scheelite calcium tungstate by derived from AMSET without the carriers' screening of phonons (r²SCAN's bands fitted to HSE06's, with spin-orbit coupling), and from the phonons' Boltzmann equation (r²SCAN+U) -> peak n-type ZT at 900 K with the lattice thermal conductivity scaled from 300 K 0.0973
Sr2YTaO6 [P21/c] by r²SCAN (remark: without LO-TO splitting) -> highest optical phonon frequency at Γ 800 cm-1
Cl₃INb [Immm, no. 71] by AMSET (on r²SCAN's bands) -> μn (photodiode) 2.1 cm2/V·s, μh (photodiode) 0.3 cm2/V·s
CaMg2P2 [P-3m1] by HSE06 -> volume 21.5 Å3/atom
Mg₂SSe₂Zn [Cmc2₁, no. 36] by Boltzmann equation in r²SCAN+rVV10 -> fractional contribution of intermode tunnelling to κph at T = 300 K from the phonon Boltzmann equation in r2SCAN 1.41 %, κL anisotropy (max/min) at 300 K from the r²SCAN phonon BTE 1.13, lattice thermal conductivity along the least conductive direction at 300 K (BTE, r2SCAN) 9.38 W/(m K), average phonon linewidth-to-frequency ratio at 300 K from the Boltzmann transport equation with r2SCAN 1.16 %, directionally averaged lattice thermal conductivity κL at 300 K from the r2SCAN phonon BTE 10.06 W/(m K)
Y4NiS3 [R-3m] by r²SCAN (remark: the magnetic order is undecided) -> net magnetic moment μ 0.05 μB per atom
BNNb₂ [Cmcm, no. 63] by r²SCAN with the coupling to phonons -> linear specific heat coefficient at the r2SCAN level 4.22 mJ/(mol K²)
B20 iron germanide [P2₁3, no. 198], (110)-oriented surface by r²SCAN -> vacuum work function 4.87 eV
inverse spinel nickel ferrite [Imma, no. 74] by Boltzmann equation in the hybrid HSE06 (remark: without scattering by spins) -> lattice thermal conductivity anisotropy ratio κ_max/κ_min at 300 K (BTE, HSE06) 1.07, lowest directional lattice thermal conductivity at 300 K from the Boltzmann transport equation with HSE06 26.58 W/(m K), orientation-averaged phonon thermal conductivity at 300 K calculated with the HSE06 hybrid functional 27.5 W/(m K) [observed: NiFe2O4 (Fd-3m): thermal conductivity 12.3 W/(m K) (polycrystal, 93.3% dense, 300 K, laser flash diffusivity)]
m-lithium zirconate by r²SCAN -> shear modulus 59 GPa, elastic modulus (E) 150 GPa
AcIr₂Sn₂ [P4/nmm, no. 129] by r²SCAN -> shear modulus 42 GPa, elastic modulus (E) 113 GPa
Ag₂AsNaSe₄ [I4̄2m, no. 121] by HSE06 -> theoretical direct gap Eg^dir 1.41 eV
wolframite InTaO4 [P2/c] by r²SCAN with the gap of HSE06, with independent particles -> maximum principal long-wavelength index of refraction 2.09, oscillator energy in the single-oscillator model of refractive index dispersion 9.3 eV
V₃W₅ [P4/mmm, no. 123] by the Boltzmann equation for a metal (r²SCAN, scaled by Ziman's formula, with PBEsol's spin-orbit correction) -> phonon-limited resistivity at 77 K from the Ziman formula (r2SCAN, including any spin-orbit correction) 0.63 μΩ·cm
GaN₃Ti₄ [P6₃/mmc, no. 194] by phonons alone in r²SCAN, at 300 K -> electron MFP at 300 K from r²SCAN 10.7 nm
Cd₂OS [I4̄2d, no. 122] by r²SCAN -> density ρ 5.59 g cm⁻³, energy above the convex hull of competing phases 72 meV atom⁻¹, E_coh per atom 2.95 eV per atom
Cu₃Mn₄O₁₂Sr [Im3̄, no. 204] by r²SCAN+U+rVV10 -> largest atom-resolved magnetic moment 2.59 μ_B, net magnetization 0.56 T, energetic preference for ferromagnetism over the lowest-lying alternative ordering -63 meV per magnetic atom
BeGeAsP [Cc], (021) surface by r²SCAN (remark: may be polar) -> surface formation energy 1.14 J m⁻²
Cu₂Ga₅La [Immm, no. 71], (121)-oriented surface by r²SCAN -> vacuum work function 4.12 eV
Sc₃Se₄ [R3̄m, no. 166] by r²SCAN -> shear modulus 20 GPa, elastic modulus (E) 50 GPa
AgCuF4 [P21/c] by r²SCAN+U -> MFP above which phonons contribute half of κL at 300 K from the Boltzmann transport equation with r²SCAN+U 9.0 nm, four-phonon contribution to the total scattering rate of heat-carrying phonons at 300 K (BTE, r2SCAN+U) 15.9 %
Al₂GaP₃ [Cc, no. 9], (133̄)-oriented surface by r²SCAN+rVV10 -> surface formation energy 1.14 J m⁻²
palladium diantimonide [Pa3̄, no. 205] by linear response in r²SCAN -> λep 0.29
Ni₄NpPt [F4̄3m, no. 216] by Meep, on r²SCAN -> wire-grid extinction ratio (ER) at λ = 365 nm 27.4 dB, TM transmittance of the wire-grid polarizer at 365 nm 66 %
CuNbSi₂ [P4/nmm, no. 129], (113)-oriented surface by r²SCAN -> surface formation energy 2.10 J m⁻²
silver metagermanate [P2₁2₁2₁, no. 19] by r²SCAN -> formation energy -0.98 eV per atom
BaO₂Rb₂ [Pbcn, no. 60] by r²SCAN -> net magnetic moment μ 0.00 μB per atom
GeO₅Sc₂ [C2/c, no. 15] by BSE on r²SCAN -> O K-edge XLD 1.58 Mb, energy of the first O K-edge peak below the conduction band minimum (BSE) 1.4 eV
HfN₅Y₄ [I4, no. 79] by Meep, on r²SCAN -> wire-grid extinction ratio (ER) at λ = 365 nm 12.3 dB, TM transmittance of the wire-grid polarizer at 365 nm 75 %
TmTaB4 [Pbam] by r²SCAN -> density ρ 10.18 g cm⁻³, energy above the convex hull of competing phases 139 meV atom⁻¹, electronic DOS g(EF) 0.13 per eV per atom
O₅TeZn₂ [C2/c, no. 15] by r²SCAN -> incompressibility 152 GPa
1T-germanium ditelluride [P3̄m1, no. 164] by r²SCAN+rVV10 -> incompressibility 27 GPa